Calculated properties

We ran HSE06 on CuIn2AsSe2 in I-4m2 (+3% biaxial strain in the (001) plane) and found that its theoretical minimum direct band gap is 0.265 eV, its strain energy E_s is 10.45 meV/atom and its avg. in-plane stress (+ = tension) is 2.048 GPa.
When tetragonal YNiGa2Al4 in P4/mmm, tetragonal is calculated with HISS, the electronic DOS in a window of about ±0.2 eV centered on the Fermi energy is 0.146 states/eV per atom.
When CuZr2 (I4/mmm) at ambient pressure is measured, the volume is 19.33 Å³/atom (diffraction). When monoclinic CuZr2 in C2/m, monoclinic (external pressure of 7.5 GPa) is calculated with HSE06, the cell volume per atom is 18.4 Å^3/atom.
Measurements on unstrained Mg3N2 (Ia-3) find a band gap of 2.8 eV. We ran HSE06 on rhombohedral magnesium nitride (Mg3N2) in R-3c, rhombohedral ([0001] axis strained uniaxially by +1%) and found that its theoretical minimum direct band gap is 2.296 eV.